Compound & Space group & Case & Method & Remark & Result & measured \\
\hline
Zr2Hf3C2N3 & I4mm & - & HSE06 hybrid DFT & doubtful: it includes the strain energy of another functional's geometry & enthalpy of formation -1.56 eV per atom & - \\
Hf2B3 & Cmcm & Ga substituting for B (site 3 of 3), 1 in 30 & HSE06 hybrid DFT & doubtful: it includes the strain energy of another functional's geometry & substitution energy 2.02 eV & - \\
Al2InP3 & Cc & - & PET-OMAD-S (machine-learned potential) & - & enthalpy of formation -0.44 eV per atom & - \\
CaO2 & Pna21 & (100) surface plane, 14.0 Å thick film & SCAN & doubtful: it includes the strain energy of another functional's geometry & specific surface energy 1.35 J/m^2 & - \\
Zr3C2N & C2/m & - & r2SCAN meta-GGA & - & mean atomic volume 12.8 Å³/atom & - \\
In2YBa & P4/mmm & substitutional La impurity at the Ba site, sublattice concentration 1/8 & r²SCAN+SOC & - & density of states within about 0.4 eV of the Fermi energy 0.617 states/eV per atom & - \\
PbCdHg2Se4 & I-42m & - & DFT (PBEsol) & doubtful & orientationally averaged electronic relative permittivity εr,∞ 9.525; static refractive index n(0) averaged over directions 3.086 & - \\
WO2 & Fm-3m & (111) surface, 14.1 Å film & vdW-DF3-opt2 & doubtful: it includes the strain energy of another functional's geometry & specific surface energy 1.26 J/m^2 & - \\
Al4Pd3Ca2Ge & P-4m2 & - & WC & - & density of states within about 0.4 eV of the Fermi energy 0.454 states/eV per atom & - \\
chalcopyrite InAgTe2 & - & substitutional Al impurity at the In site, dopant: Al, 25% & SCAN0 & - & calculated maximum bandgap in the neighbourhood of the Fermi energy 1.990 eV; calculated electronic gap between occupied and empty levels 1.990 eV & undoped InAgTe2 (I-42d): band gap 1.03 eV \\
Sn2NiPd & P-3m1 & (11-20) surface plane, 8.0 Å thick film & HSE06 hybrid DFT & - & density of states within about 0.2 eV of the Fermi energy 0.487 states/eV per atom & - \\
ZnRuMnV & F-43m & (110) surface plane, 8.3 Å thick film & r2SCAN meta-GGA & doubtful & E_vac − EF 4.67 eV & - \\
MoTi5 & P-1 & (001) surface plane, 19.8 Å thick film & DFT-LDA & - & density of states within about 0.2 eV of the Fermi energy 1.483 states/eV per atom & - \\
IrB & - & slab cut parallel to the (11-20) plane, thickness ≈ 14 Å, Rh substituted for the outermost Ir & HISS & - & calculated VBM–CBM gap 0.00 eV & - \\
AlScGe & P4/nmm & - & HISS & - & calculated VBM–CBM gap 0.00 eV & - \\
BiLa3O & R-3m & substitutional H impurity at the O site, sublattice concentration 1/9 & HSEsol & - & density of states within about 0.4 eV of the Fermi energy 0.806 states/eV per atom & - \\